Simulation summary

formula	symmetry	system	functional	computed E_g [eV]	experiment
ordered Ga0.5Al0.5N	P3m1	under biaxial strain of +2% in the (0001) plane, other dimensions fixed	DFT-PBE	2.35	-
beta-Si3N4	-	initial space group P63/m	HSE06@PBE	5.79	Si3N4 (amorphous): band gap = 5.0 eV (approximate value)
ScBiFe2O6	R3	no spin	vdW-DF-cx	0.00	-
Al3 As2 N1	I-4m2	-	PBE+D3(BJ)	0.30	-
cubic perovskite BaRuO3	Pm-3m	at p = 4 GPa	DFT-HSE06	0.00	-
C2 Ta1 Zr1	Pmmm	-	DFT-r2SCAN	0.00	-
C1 Ca1 N2	R-3m	(0001) plane strained biaxially by +1%	GW (G₀W₀@PBE)	5.39	-
O8 Pb1 Si2 Zr1	Pmmm	at p = 2.5 GPa	DFT-PBE	0.37	-
Se1 Te1 Zr1	P3m1	-	PBE+D3(BJ)	0.00	-
Al2 B3 N5	Cm	(001) plane strained biaxially by -4.5%	DFT-HSE06	3.58	-
Ge1 Pb1 Si14	P-42m	-	DFT-HSE06	0.55	-
ordered HfS0.5Se1.5	-	2D sheet	DFT-PBE	0.50	-
Ge1 Hf2 O8 Si1	I-4	-	HSE06@PBE	6.53	-
Bi1 Na1 O6 Ti2	R3	+1.6% [0001] uniaxial strain, lateral dimensions fixed	DFT-r2SCAN	3.14	unstrained Bi0.5Na0.5TiO3 (rhombohedral perovskite, R3c): band gap = 3.3 eV
Cu1 P2 Si1	I-42d	(001) plane strained biaxially by +2.4%	DFT-PBEsol	0.00	-
rutile MgF2	P42/mnm	-1.5% biaxial strain in the (001) plane	DFT-PBE	6.96	unstrained MgF2 (P42/mnm): band gap = 12.2 eV
orthorhombic perovskite MgGeO3	-	(001) plane strained biaxially by -0.5%	DFT (LDA)	3.15	unstrained MgGeO3 (Pbca): optical gap = 5.68 eV (polycrystal, 295 K, diffuse reflectance)
CrB-type CaSi	Cmcm	-	LAK	0.00	-
Mg1 N2 Si1	P-6m2	-	DFT-PBE	0.00	Mg1 N2 Si1 (wurtzite-type superstructure, orthorhombic, Pna21): band gap = 5.6 eV (powder, X-ray absorption and emission spectroscopy)
Cr1 Li1 Nb1 O4	Imma	-	revPBE	0.00	-
4H-SiC	P6_3mc	under biaxial strain of +2.4% in the (0001) plane, other dimensions fixed	GW (G₀W₀@PBE)	2.97	unstrained SiC (4H, P63mc): band gap = 3.2 eV (scanning tunnelling spectroscopy)
SrCa3Zn2N4	Amm2	-	PBE+D3(BJ)	0.68	-
As3 Bi1 Fe4 Li4	P4mm	non-spin-polarized	LAK	0.00	-
Nb1 O6 Pb2 Ti1	P4/mmm	-	SCAN	0.00	-